First-principles data

| compound | space group | system | experimental value | functional | calculated bandgap [eV] |
|---|---|---|---|---|---|
| barium monoselenide | #225 | keeping the BaS lattice | unstrained BaSe (Fm-3m): band gap 3.7 eV | B3PW91 | 3.1 |
| zirconium monosulfide | #129 | +6.75% [100]/[001] shear strain | unstrained ZrS (NaCl type, Fm-3m): band gap 0 eV (a metal, no gap) | GFN1-xTB (tight binding) | 0.0 |
| KTaO3 | Pm-3m | -0.75% biaxial strain in the (001) plane | unstrained KTaO3 (Pm-3m): band gap 3.5 eV (powder, diffuse reflectance) | GW (G0W0 from PBE) | 3.3 |
| Cs2LiBiCl6 | Fm-3m | - | - | PBEsol | 3.5 |
| ZrVSi₂ | #123 | - | - | PBEsol | 0.0 |
| HfTa3B8 | P6/mmm | - | - | PBEsol | 0.0 |
| rock-salt hafnium(IV) carbide | #225 | +3% uniaxial strain parallel to [001] | - | PBEsol | 0.0 |
| rock-salt magnesium monosulfide | - | +3% [110]/[001] shear strain | - | HSE06@PBE | 3.7 |
| LaAl6 | Pm-3m | - | - | r2SCAN | 0.0 |
| boron monophosphide | #216 | keeping the BAs lattice | unstrained BP (zinc blende, F-43m): band gap 2.0 eV | GW (G0W0 from PBE) | 2.1 |
| Ge₂SiC | #115 | (001)-plane biaxial strain: +3% | - | r2SCAN | 0.0 |
| carbon | #166 | under 2 GPa pressure | C (diamond, Fd-3m) at ambient pressure: band gap 5.4 eV (298 K) | optB88-vdW | 0.0 |
| cubic cesium cadmium trichloride | - | under 0.5 GPa pressure | CsCdCl3 (P63/mmc) at ambient pressure: optical gap 4.75 eV (optical absorption) | WC | 1.6 |
| columbium carbide | #194 | keeping the NbN lattice | unstrained NbC (Fm-3m): band gap 0 eV (a metal, no gap) | BLYP | 0.0 |
| rock-salt strontium monosulfide | #225 | (001)-plane biaxial strain: +2.4% | unstrained SrS (Fm-3m): band gap 4.1 eV (298 K) | PBE0@PBE | 4.2 |
| body-centered cubic elemental lithium | - | under 0.5 GPa pressure | Li (bcc, Im-3m) at ambient pressure: band gap 0 eV (a metal, no gap) | PBEsol | 0.0 |
| carborundum | #187 | - | SiC (α, P63mc): band gap 3.0 eV (300 K) | rev-vdW-DF2 | 1.6 |
| cubic cadmium(II) telluride | - | (001)-plane biaxial strain: +0.5% | unstrained CdTe (cubic, F-43m): band gap 1.44 eV (direct) | RPBE | 0.8 |
| Cs₂ICl | #123 | - | - | LDA | 3.8 |
| Pd | Fm-3m | +2.25% biaxial strain in the (001) plane, other dimensions held | unstrained Pd (Fm-3m): band gap 0 eV (a metal, no gap) | r2SCAN | 0.0 |
| Zn₂SeTe | #115 | - | ZnSe0.5Te0.5 (alloy, F-43m): band gap 2.12 eV | HSE06 | 1.7 |
| TiSnC₂ | #115 | - | - | WC | 0.6 |
| RuCuNb₂ | #123 | - | - | PBE | 0.0 |
| wurtzite aluminium nitride | - | (0001)-plane biaxial strain: +0.5% | unstrained AlN (wurtzite, P63mc): band gap 6.2 eV (300 K, direct) | GW (G0W0 from PBE) | 5.7 |